## ordered Cd₀.₅Zn₀.₅Te (P3m1), thallium dopant on a cadmium site, 1 in 9
PET-OMat-S (machine-learned potential) results
ΔE_sub: 1.08 eV

## TaTiS₂Te₂ (C2/m), 2D sheet, 2 layers
LDA results
mean density of states in a window of roughly ±0.2 eV centred on EF: 0.590 states/eV per atom

## Al₂NP (P3m1), neutral antisite nitrogen on the phosphorus sublattice, 36-atom cell, from the pure elements
PBE+D4 results
remark: doubtful: it includes the strain energy of another functional's geometry
formation energy E_f: -2.03 eV

## Ni₄WTi (C2/m)
GGA-PBEsol results
cell parameter a: 8.453 Å
b-axis length: 2.700 Å
unit cell dimension c: 6.865 Å
density ρ: 10.81 g cm⁻³
average distance from each atom to its closest neighbor: 2.522 Å
interaxial angle β in the conventional cell: 113.9 degrees

## NiRuSi₄ (101) (P4/mmm), 9.5 Å film
GGA-PBEsol results
surface energy σ: 1.40 J/m²

## Al₂Ru (110) (I4/mmm), 13.3 Å film
GGA-PBEsol results
average distance from each atom to its closest neighbor: 2.547 Å
geometric slab thickness excluding atomic radii: 11.12 Å
shortest interatomic distance d_min: 2.497 Å

## Ta₂YLaO₈ (C2)
GGA-PBE results
remark: doubtful: it includes the strain energy of another functional's geometry
ΔEf: -3.27 eV/atom

## NiCoFe₂ (110) (P4/mmm), 6.2 Å film
revPBE results
remark: doubtful: it includes the strain energy of another functional's geometry
surface energy σ: 2.05 J/m²

## Hf₃C₂N (C2/m), niobium dopant on a hafnium site (site 1 of 2), 1 in 15
GGA-PBEsol results
mean density of states in a window of roughly ±0.4 eV centred on EF: 0.211 states/eV per atom

## Ba2YTaO6 (Fm-3m), (110) surface, 8.9 Å film
GGA-PBEsol results
surface energy σ: 1.39 J/m²

## ordered GaTe₀.₅Se₀.₅ (R3m), 2D sheet, 3 layers
HSE06@PBE results
calculated energy gap: 1.28 eV
measured: GaTe0.5Se0.5 (alloy, monoclinic, C2/m): band gap 1.8 eV (nanostructure, photoluminescence)

## ordered Mg₀.₅Zn₀.₅Sn₀.₅Si₀.₅O₃ (R3)
RPBE results
remark: doubtful: it includes the strain energy of another functional's geometry
energy relative to the composition-weighted average of Zn₂SnSiO₆ and Mg₂SnSiO₆ in their R3 forms: -6.372 meV per atom

## magnesia (001), 4.2 Å film
HSE06 results
calculated Eg^dir: 4.742 eV
measured: bulk MgO (magnesia, Fm-3m): band gap 7.8 eV

## 211 MAX phase AlTi₂C, zirconium dopant on a titanium site, 1 in 16
GGA-PBE results
remark: doubtful: it includes the strain energy of another functional's geometry
ΔE_sub: 0.41 eV

## Janus SnSSe, chlorine dopant on a sulfur site, 1 in 9
r2SCAN+D3(BJ) results
remark: doubtful: it includes the strain energy of another functional's geometry
ΔE_sub: -0.24 eV

## Pb₂CdCl₆ (P3̄1m)
LDA results
calculated energy gap: 2.21 eV

## 1T-hafnium diselenide, 2D sheet, 1 layer
HSE06@PBE results
CBM depth below vacuum: 4.62 eV

## ordered Sn₀.₅Ge₀.₅S₀.₂₅Se₀.₇₅ (Pm), 2D sheet, 2 layers
LDA results
remark: doubtful
ionization energy: 5.06 eV

## Ni2GeSi (P21/m), (010) surface, 5.1 Å film
GGA-PBE results
mean density of states in a window of roughly ±0.2 eV centred on EF: 0.544 states/eV per atom

## NbSiC2 (Cm)
r²SCAN results
calculated energy gap: 0.00 eV

## gamma-gallium(II) selenide (R3m), neutral antisite gallium on the selenium sublattice (site 1 of 2), 52-atom cell, Se-rich
r2SCAN+D4 results
remark: doubtful: it includes the strain energy of another functional's geometry
formation energy E_f: 4.69 eV

## ordered In₀.₈Al₀.₂P₀.₄As₀.₆ (C2)
PBE0@PBE results
calculated energy gap: 1.80 eV

## FeTeS (100) (Pmn2₁), 9.0 Å film
revTPSS results
remark: doubtful: it includes the strain energy of another functional's geometry
surface energy σ: 1.20 J/m²

## B27 titanium monosilicide
LDA results
ΔEf: -0.86 eV/atom
measured: formation enthalpy -145 kJ/mol (direct reaction calorimetry)